DFT results

crystal & space group & system & measured & functional & remark & E$_{form}$ [eV per atom] \\
\hline
YZn$_2$Al$_2$ & I4/mmm, tetragonal & - & - & PET-MAD-S 1.6 (machine-learned potential) & - & -0.48 \\
FeCo3Ni12 & P4/mmm & - & - & PET-OMat-S (machine-learned potential) & - & -0.01 \\
PdAu$_5$In$_2$ & Pbam, orthorhombic & - & - & r2SCAN+SOC & doubtful: it includes the strain energy of another functional's geometry & -0.21 \\
YAlO$_2$S & P4mm, tetragonal & - & - & BLYP & doubtful: it includes the strain energy of another functional's geometry & -3.04 \\
Ca$_6$PdBi$_2$ & P$\bar{6}$2m, hexagonal & - & - & DFT (r2SCAN) & - & -0.75 \\
FeRh$_2$Sn & I4/mmm, tetragonal & - & - & SevenNet-0 (machine-learned potential) & - & -0.32 \\
Y4SbBi3 & P2/c & - & - & MACE-MPA-0 (machine-learned potential) & - & -0.97 \\
double perovskite strontium yttrium tantalate & - & - & - & MACE-MPA-0 (machine-learned potential) & - & -3.34 \\
IrPtGe$_4$ & I4$_1$/amd, tetragonal & - & - & r2SCAN-L & doubtful: it includes the strain energy of another functional's geometry & -0.21 \\
CuZnOS & P3m1, trigonal & - & - & DFT (PBEsol) & - & -0.73 \\
ordered CoSi$_{0.5}$Ge$_{1.5}$ & Pn$\bar{3}$m, cubic & - & - & DFT (PBEsol) & - & -0.27 \\
Cd8TeSe4S3 & P3m1 & - & - & DFT (PBEsol) & - & -0.55 \\
GaIn$_4$BP$_6$ & Cm, monoclinic & - & - & hybrid DFT (HSE06) & - & -0.18 \\
CsRbHg$_3$Sn$_2$S$_8$ & P1, triclinic & - & - & DFT-LDA & doubtful: it includes the strain energy of another functional's geometry & -0.61 \\
Ba$_3$In$_2$Bi$_4$ & C2/m, monoclinic & - & - & optPBE-vdW & doubtful: it includes the strain energy of another functional's geometry & -0.68 \\
Sc$_4$SiTe$_3$ & I4/mmm, tetragonal & - & - & MACE-MPA-0 (machine-learned potential) & - & -1.05 \\
MnGeSe$_4$ & P2/m, monoclinic & atomically thin sheet, 1 layer & - & DFT-LDA & doubtful: it includes the strain energy of another functional's geometry & -0.20 \\
Hg2Ge2PAs3 & C2 & - & - & r2SCAN-L & - & 0.05 \\
Sr2Sc2Ag2Te3Se3 & Amm2 & - & - & DFT (r2SCAN) & - & -1.43 \\
Sb2AsS2 & C2/m & - & - & rev-vdW-DF2 & - & -0.26 \\
LuNi & Pnma, orthorhombic & - & formation enthalpy -94.59 kJ/mol (powder, high-temperature direct synthesis calorimetry) & MACE-MPA-0 (machine-learned potential) & - & -0.53 \\
ZrNiSi$_2$ & Cmcm, orthorhombic & - & - & DFT (r2SCAN) & - & -0.78 \\
Sr$_2$Sc$_2$Bi$_2$S & I4/mmm, tetragonal & - & - & DFT (PBEsol) & - & -1.17 \\
ordered AgSn$_{0.5}$Si$_{1.5}$As$_3$ & P1, triclinic & - & - & DFT (r2SCAN) & - & -0.02 \\
ZnSbTe$_2$Cl & C2/m, monoclinic & - & - & r2SCAN+SOC & doubtful: it includes the strain energy of another functional's geometry & -0.44 \\
YBiO4 & C2/c & - & - & DFT (PBEsol) & - & -2.09 \\
PdPt$_3$Te$_5$Se$_3$ & R3, rhombohedral & - & - & DFT (r2SCAN) & - & -0.25 \\
Sc3As2Se & C2/c & - & - & DFT (PBEsol) & - & -1.55 \\
Sr5O4 & I4/m & - & - & hybrid DFT (HSE06) & doubtful: it includes the strain energy of another functional's geometry & -2.36 \\
NdY$_3$S$_6$ & P2$_1$/m, monoclinic & - & - & DFT (r2SCAN) & doubtful: it includes the strain energy of another functional's geometry & -2.43 \\
Zr$_4$O$_4$Te$_3$S & Cm, monoclinic & - & - & SevenNet-0 (machine-learned potential) & doubtful: it includes the strain energy of another functional's geometry & -2.01 \\
RhMn3Te8 & R-3m & - & - & DFT-LDA & doubtful: it includes the strain energy of another functional's geometry & -0.09 \\